r2SCAN run on (001) Rh3IrGe4 surface in No. 6, terminated by Ge over Rh and Ir and, on the other side, terminated by Ge over Rh, Rh, Ge, Ge and Ir finished: average surface formation energy = 1.68 J m⁻², mean tensile surface stress τ (in-plane average) = -0.7 N/m
r2SCAN run on Ag6GeO4(SO4) in I41/amd, neutral S vacancy, S-rich finished: formation energy before geometry optimization = 13.23 eV
RPA+ on r2SCAN's orbitals run on GaSb, Al_i migration, q=+1 finished: migration energy barrier for 3D percolation = 1.69 eV
r2SCAN run on LaYO3 in Ibca, neutral O vacancy, site 16f at 0.13 0.1 0.85, O-rich finished: formation energy before geometry optimization = 7.00 eV, Δμ_tot = 0.0 Bohr magnetons
DD-RSH-CAM run on Ba2Mg3F10 in C2/m, Li on Mg's site, site 4i at 0.32 0 0.98 (remark: further charges may be stable) finished: donor level (+/0) above Ev = 0.60 eV, donor level (+/0) below Ec = 12.80 eV, acceptor level (0/-) above Ev = 4.11 eV, acceptor level (0/-) below Ec = 9.30 eV
r2SCAN+rVV10 with HSE06 band edges run on Sr3AlAs3 in No. 64, aluminum-site magnesium (Mg_Al), under the most favorable growth conditions for the defect (remark: further charges may be stable) finished: formation energy (EF = Eg/2) = 0.34 eV
r2SCAN+rVV10 with HSE06 band edges run on MgHgSe2 in No. 156, selenium self-interstitial (Se_i) finished: double donor level (2+/+) above Ev = 0.35 eV, double donor level (2+/+) below Ec = 0.80 eV, donor level (+/0) above Ev = 0.41 eV, donor level (+/0) below Ec = 0.73 eV
r2SCAN+rVV10 with HSE06 band edges run on chalcopyrite CdSnP2 in No. 122, antisite phosphorus on the cadmium sublattice (P_Cd) finished: acceptor level (0/-) above Ev = 1.15 eV, acceptor level (0/-) below Ec = 0.05 eV
r2SCAN run on Sr2YRh4Sn3 in P-4m2, (001) surface, ending in Sr over Sn finished: vacuum work function = 1.9 eV
r2SCAN run on hP12-WB2, Ge at infinite dilution (remark: it replaces B) finished: enthalpy of solution at saturation = 2.83 eV, ΔV = 9.3 Å³ per solute atom
r2SCAN with HSE06 band edges run on Pb2(SO4)F2 in No. 15, oxygen-site nitrogen (N_O), at (0.09, 0.36, 0.29), Wyckoff 8f, defect E_form minimized over allowed chemical potentials finished: defect formation energy ΔHD,q (q = +1, EF = EV) = 2.94 eV, defect formation energy ΔHD,q (q = 0, EF = EV) = 3.61 eV, defect formation energy ΔHD,q (q = -1, EF = EV) = 4.93 eV
r2SCAN+rVV10 run on PaHTeI in R3m finished: energy of exfoliation = 20.2 meV/Å^2, per-atom exfoliation energy = 72 meV per atom, N(EF) of the monolayer = 0.55 per eV per atom, vacuum potential jump across the isolated layer = 1.13 eV
r2SCAN run on ScMn0.722Ag0.278Ge in P-62m, random alloy finished: ΔEf = -0.6 eV/atom
r2SCAN run on (201) BiNiSe surface in No. 198, terminated by Ni over BiSe2 finished: directionally averaged tensile surface stress = 0.3 N/m
HSE06 run on α-quartz GeO2, germanium-site silicon (Si_Ge) finished: M_tot (q = 0) = 0 Bohr magnetons
r2SCAN+rVV10 run on Ba3SnP3 in No. 14 finished: ΔEf = -1.1 eV/atom
HSE06 run on (100) RbCrO3Cl surface in No. 14, terminated by O over Rb, from the bulk band edges finished: E_vac − E_VBM = 8.5 eV
r2SCAN with HSE06 band edges run on K2Cd(SeO3)2 in R-3m, N on O's site finished: number of unpaired electrons per defect of charge +1 = 0.00, number of unpaired electrons per defect of charge 0 = 1, number of unpaired electrons per defect of charge -1 = 0.00
r2SCAN+U run on (010) CsMn2V2O7Cl surface in No. 28, terminated by a half-occupied layer of Mn2Cl2 over Cs, from the bulk band edges finished: E_vac − E_VBM = 5.8 eV
r2SCAN run on (111) Pt surface, terminated by Pt over Pt finished: directionally averaged tensile surface stress = 5.6 N/m
r2SCAN run on (10-11) Ti5Ga3 surface in No. 193, terminated by Ga over Ti and Ti finished: surface relaxation Δz of the outer Ga atoms (relative to the slab center, outward positive) = -0.90 Å
r2SCAN run on Sc5TaC4 in No. 12 finished: ΔEf = -0.7 eV/atom
r2SCAN run on monoclinic HfO2, complex of the hydrogen interstitial and oxygen-site sulfur (H_i–S_O) (remark: a level of S_O–H_i may be missing) finished: metastable transition level (4+/3+) above Ev = -0.13 eV, metastable triple donor level (3+/2+) above Ev = 1.40 eV, metastable double donor level (2+/+) above Ev = 0.69 eV, metastable donor level (+/0) above Ev = 4.45 eV, metastable acceptor level (0/-) above Ev = 2.06 eV
r2SCAN+rVV10 run on PdCl2 in No. 14 finished: single-layer thickness (outermost atoms, center to center) = 2.74 Å, bulk interlayer spacing = 5.26 Å, minimum interatomic separation between neighbouring layers = 3.53 Å
HSE06 run on monoclinic ZrO2, complex of zirconium-site germanium and zirconium-site calcium (Ge_Zr–Ca_Zr) (remark: the host may rearrange around Ca_Zr–Ge_Zr(0); the host may rearrange around Ca_Zr(0)) finished: pair binding energy for Fermi level at the host's own trapped hole's level (> 0 is attractive) = 0.52 eV, pair binding energy for neutral defects (> 0 is attractive) = 0.93 eV
r2SCAN run on (010) CdGeAsP surface in No. 9, terminated by P over Ge finished: surface relaxation Δz of the outer P atoms (relative to the slab center, outward positive) = 0.30 Å
r2SCAN with HSE06 band edges run on RhSbS3 in No. 62, antisite rhodium on the antimony sublattice (Rh_Sb) finished: acceptor level (0/-) above Ev = 0.59 eV, acceptor level (0/-) below Ec = 0.65 eV, double acceptor level (-/2-) above Ev = 0.97 eV, double acceptor level (-/2-) below Ec = 0.27 eV
r2SCAN+rVV10 with HSE06 band edges run on CsTeSe3 in P21/c, N on Se's site, site 4e at 0.12 0.6 0.47 (remark: further charges may be stable) finished: emission FWHM at room temperature for electron capture in charge state 0 = 0.40 eV
r2SCAN run on Sc3Mg2 in P4/mmm, (101) surface, ending in ScMg over ScMg and 2 Sc finished: specific surface energy = 1.2 J m⁻²
r2SCAN run on (111) pyrite FeS2 surface, terminated by 3 S over S finished: directionally averaged tensile surface stress = 3.3 N/m
r2SCAN run on (210) cubic SrSnO3 surface, terminated by a half-occupied layer of SrO over SnO2, from the bulk band edges finished: E_vac − E_VBM = 5.1 eV [experiment: SrSnO3 (Pnma): ionisation energy = 7.923 eV (film, 11 nm, in situ UPS)]
r2SCAN with HSE06 band edges run on Dy(IO3)3 in No. 14, oxygen-site sulfur (S_O), Wyckoff 4e, x = 0.37, y = 0.66, z = 0.05 (remark: further charges may be stable) finished: ZPL energy for electron capture by the +4 charge state = 3.38 eV, lattice relaxation energy for electron capture by the +4 charge state = 0.84 eV, avg. phonon energy (e⁻ capture at q = +4) = 51 meV, lower bound on the HR factor for electron capture at charge +4 = 16.4, classical energy barrier to non-radiative electron capture by the defect in charge state +4 = 1.94 eV, Eem (radiative e⁻ capture, initial charge +4) = 2.55 eV